DFT (r2SCAN) run on ZrRhCuSi2 (I-4m2) finished: (ρλ)_c = 13.09 10⁻¹⁶ Ω m²
MS-PBEl run on InAlP2 (I-42d, tetragonal), (001) in-plane biaxial strain of +3% finished: energy relative to the unstrained structure = 13.42 meV/atom, mean in-plane stress σ∥ (positive = tensile) = 3.036 GPa
hybrid DFT (HSE06) run on MgB2SeS3 (Cm, monoclinic), (100) in-plane biaxial strain of +2.25% finished: a-axis length = 9.835 Å, unit cell dimension b = 5.383 Å, c-axis lattice parameter = 7.014 Å, density = 2.765 g/cm³, average nearest-neighbor distance ⟨dNN⟩ = 2.039 Å, shortest bond length from Mg to its first coordination sphere = 2.534 Å
PBEsol+DMFT run on BaVNiP2 (I-4m2, tetragonal), (110) in-plane biaxial strain of -0.8% finished: largest lasting magnetic moment of any d shell in the paramagnetic regime = 0.743 μ_B, largest unscreened (instantaneous) d-shell local moment = 1.987 μ_B, mass enhancement m*/m = 1.677
DFT (r2SCAN) run on orthorhombic CsPbBr3 (Pnma), +2.4% uniaxial strain along [100], other dimensions held finished: average nearest-neighbor distance ⟨dNN⟩ = 3.128 Å, shortest bond length from Pb to its first coordination sphere = 2.870 Å, maximum first-shell Pb–neighbour separation r_max = 3.246 Å
DFT (r2SCAN) run on Y4RuAg3 (P4/mmm, tetragonal) finished: volume per atom = 23 Å³ per atom
HSE06+D3(BJ) run on Hf3Zr2S6Se4 (P3m1) finished: calculated minimum direct band gap = 1.385 eV, harmonic mean of the directional hole effective masses = 0.273 m0, modulus of rigidity (Hill average) = 32.43 GPa, Hill Young's modulus EH = 78.41 GPa, second-order elastic constant C11 = 145.8 GPa, second-order elastic constant C12 = 27.34 GPa
r2SCAN+D3(BJ) run on PbBrI (R-3m, rhombohedral), (0001) in-plane biaxial strain of -2% finished: calculated minimum direct band gap = 2.433 eV
hybrid DFT (HSE06) run on Y3Lu3Al2O2 (Fmmm, orthorhombic) finished: calculated E_gap = 0.0 eV
r2SCAN-L run on TiNbCN (P-3m1), on the lattice of TiMoCN finished: density of electronic states g(E) within roughly 0.2 eV on either side of the Fermi level = 0.394 states/eV per atom
GLLB-SC run on beta-beryllium nitride, +2.4% biaxial strain parallel to (0001), zero out-of-plane strain finished: calculated E_gap = 5.9 eV [expt.: Be3N2 (Ia-3): band gap 3.8 eV (film, ellipsometry)]
DFT (PBEsol) run on Sc4Pd4Ag3Au (Imm2, orthorhombic) finished: density of electronic states g(E) within roughly 0.4 eV on either side of the Fermi level = 0.545 states/eV per atom, highest zone-center phonon frequency of the computed cell = 244.2 cm⁻¹, formation energy referenced to the I4mm phases of ScPdAg and ScPdAu = -3.762 meV/atom
DFT (PBEsol) run on Y2InGe (Amm2, orthorhombic) finished: VRH Poisson's ratio = 0.242, longitudinal sound velocity vl (polycrystalline) = 4.716 km s⁻¹, aggregate shear-wave velocity VS = 2.752 km s⁻¹, elastic Debye temperature θD = 312.4 K
hybrid DFT (HSE06) run on NaGdSe2 (R-3m, rhombohedral) (remark: without LO-TO splitting) finished: ω_max(Γ) = 187 cm⁻¹
GFN1-xTB (tight binding) run on GaAl2P2As (P3m1, trigonal), [11-20] axis strained uniaxially by +1% finished: volume per atom = 22 Å³ per atom
r2SCAN+SOC run on LaYPt2 (Amm2, orthorhombic), (001) in-plane biaxial strain of +1.6% finished: density of electronic states g(E) within roughly 0.2 eV on either side of the Fermi level = 0.642 states/eV per atom, Fermi-surface average of vF = 4.590 10⁵ m/s, energy relative to the unstrained structure = 4.513 meV/atom, mean in-plane stress σ∥ (positive = tensile) = 1.885 GPa